rhombohedral LaGaO3 (space group R-3c), +3.6% shear strain between [0001] and [1-100] by HSE06 (remark: doubtful) → hole mass (harmonic mean over directions) 1.269 m_e
CdS (space group R-3m) by HSE06+D3 → computed smallest direct gap 2.039 eV, shear modulus (Hill average) 8.85 GPa, Young's modulus (Hill average) 24.16 GPa, elastic constant C11 97.03 GPa, elastic constant C12 55.94 GPa, elastic constant C13 6.27 GPa; vs experiment: CdS (P63mc): Young's modulus = 45 GPa; CdS (hexagonal, P63mc): band gap = 2.42 eV, shear modulus = 15 GPa (polycrystal, 293 K)
hexagonal Fe2Pt7 (space group #189) by PET-OMat-S (machine-learned potential) → volume 15 Å³/atom
Ir4Co5Ni (space group P4/mmm) by BEEF-vdW → density of states within about 0.2 eV of the Fermi level 1.493 states/eV per atom, spin polarisation near the Fermi level -17.28 %, largest spin moment on one atom 1.628 μB
Li4ZrS4 (space group I-42m) by HSE06 → computed smallest direct gap 4.287 eV, median energy of the optical transitions 7.028 eV
tetragonal CePt2P2 (space group #139) by PET-OMat-S (machine-learned potential) → volume 17 Å³/atom
orthorhombic Sc5AsSe4 (space group #71) by HSE03 → computed band gap 0.0 eV
PbTe2 (space group Pa-3) by PET-OMat-S (machine-learned potential) → longitudinal speed of sound in a polycrystal 2.400 km/s, transverse speed of sound in a polycrystal 0.962 km/s, elastic Debye temperature 95.36 K
orthorhombic LuSe2 (space group #28) by r2SCAN → density 8.308 g/cm³, mean distance to the nearest neighbour 2.802 Å, lattice constant a 8.162 Å, lattice constant b 4.006 Å, lattice constant c 8.139 Å, mean distance from the Lu site to its 9 nearest neighbours 2.980 Å
orthorhombic TiNiCu4Al2 (space group #47), +1% biaxial strain in the (010) plane by SevenNet-0 (machine-learned potential) (remark: doubtful: it relaxed to a cell whose proportions differ from the given one's by over 8%) → volume 13 Å³/atom
CuAu-ordered silver indium sulfide by r2SCAN → volume 25 Å³/atom; vs experiment: AgInS2 (R-3m): volume = 19.76 Å³/atom (diffraction)
orthorhombic CoGa2O6 (space group #58) by PET-OMat-S (machine-learned potential) → lowest optical phonon at the zone centre (negative if imaginary) 49.09 cm⁻¹
tetragonal Fe4Ge (space group #87), spins up-up-down by PBEsol → mean distance to the nearest neighbour 2.437 Å
Mg8SSe7 (space group P3m1), -4.5% biaxial strain in the (0001) plane by HSE06 → computed smallest direct gap 3.583 eV, energy relative to the unstrained cell 30.28 meV/atom, mean in-plane stress, positive in tension -4.343 GPa
tetragonal Ba3CaAg4Se2Te2F4 (space group #107), +1.6% biaxial strain in the (001) plane by SevenNet-l3i5 (machine-learned potential) → energy relative to the unstrained cell 1.722 meV/atom, mean in-plane stress, positive in tension 0.720 GPa
InCdGaF6 (space group P312) by HSE06 → computed smallest direct gap 3.814 eV, median energy of the optical transitions 8.556 eV
tetragonal PbMgSeTe (space group #99) by PET-OMat-S (machine-learned potential) (remark: without LO-TO splitting) → highest zone-center phonon frequency 234 cm-1
monoclinic C12H8AuN5O3 (space group #5) by TASK → computed smallest direct gap 2.045 eV
orthorhombic MnCo5Tl6 (space group #65) by PET-OMat-S (machine-learned potential) → shear modulus (Hill average) 26.01 GPa, Young's modulus (Hill average) 72.51 GPa, Poisson's ratio (Hill average) 0.394, longitudinal speed of sound in a polycrystal 3.358 km/s, transverse speed of sound in a polycrystal 1.406 km/s, elastic Debye temperature 185.7 K
monoclinic AgInOS (space group #14) by HSE03 → onset of strong absorption (10 per μm) 2.857 eV, reflectance at 589 nm 21.42 %, refractive index at 589 nm 2.681, extinction coefficient at 589 nm 0.314, refractive index at 193 nm 1.886, extinction coefficient at 193 nm 1.531
Y2PdCu3Ga4 (space group P-4m2) by PET-OMat-S (machine-learned potential) → bulk modulus 93 GPa
cubic perovskite cesium zinc trifluoride by PBEsol → computed band gap 3.7 eV
tetragonal Cu2IrAl3 (space group #123) by SevenNet-l3i5 (machine-learned potential) → lowest optical phonon at the zone centre (negative if imaginary) 70.13 cm⁻¹
Mg2SnSe4 (space group I-42m) by PBEsol → mean electron effective mass 0.22 m_e